Computed values

r2SCAN gives KNi2GeP (space group P21/m) a mean atomic volume of 20.1 Å3/atom.
r2SCAN gives PtRhO3F (space group Pm) a mean atomic volume of 10.9 Å3/atom.
r2SCAN+U predicts that KCo2F6 (space group Cm) has a ρ_calc of 3.60 g cm⁻³ and an energy above the convex hull of competing phases of 43 meV per atom.
PBE predicts that wurtzite LiI has a modulus of rigidity (G) of 5.2 GPa and an elastic modulus of 14 GPa. In experiments on LiI (NaCl structure, Fm-3m), the shear modulus is 10.89 GPa (polycrystal, 298 K, Voigt-Reuss-Hill average of single-crystal constants, from single-crystal elastic constants) and the Young's modulus is 27.45 GPa (polycrystal, 298 K, Voigt-Reuss-Hill average of single-crystal constants, from single-crystal elastic constants).
HSE06 predicts that K2TlVO4 (space group Ccc2) has a calculated smallest valence-to-conduction band separation at the same k-point of 2.89 eV.
r2SCAN gives GdNiGe2 (space group Cmcm) a ρ_calc of 8.41 g cm⁻³, an energy above the convex hull of competing phases of -22 meV per atom, a cohesive energy of 4.84 eV/atom and a DOS at E_F of 0.40 per eV per atom.
PBE predicts that matlockite-type PbIF has a mean atomic volume of 30.6 Å3/atom. As measured, it has a volume of 26.33 Å³/atom (293 K, diffraction).
r2SCANh gives rock-salt GaN (space group Fm-3m) a calculated band gap of 1.95 eV. Experiment gives GaN (P63mc) a band gap of 3.44 eV (direct).
RPBE predicts that LaCo3Ni2 (space group P6/mmm) (compare: mixture) has a RPBE equilibrium volume of 14.95 Å3/atom, a ΔE_f (RPBE) of -0.108 eV/atom and a largest atomic magnetic moment calculated with the RPBE functional of 1.61 Bohr magnetons.
r2SCAN+rVV10 gives NaPd2AlO6 (space group C2) a modulus of rigidity (G) of 44 GPa and an elastic modulus of 109 GPa.
PBEsol predicts that ThCoH3 (space group Cmcm) has a net magnetization of 0.00 Bohr magnetons per atom.
HSE06 predicts that SiB3O6 (space group P-6) has a calculated smallest valence-to-conduction band separation at the same k-point of 7.79 eV.
HSE06 predicts that Sr2ZnO2Cl2 (space group I4/mmm) has a calculated band gap of 3.44 eV. When it is measured, the band gap is 3.66 eV (powder, 295 K, diffuse reflectance).
r2SCAN+rVV10 gives Cs2NaTiBr6 (space group Fm-3m) a calculated band gap of 0.72 eV.
PBE predicts that Ba2YSc3O8 (space group P4/mmm) has a net magnetization of 0.00 Bohr magnetons per atom.
r2SCAN gives LuScCo2Si4 (space group Amm2) an E_f of -0.67 eV/atom.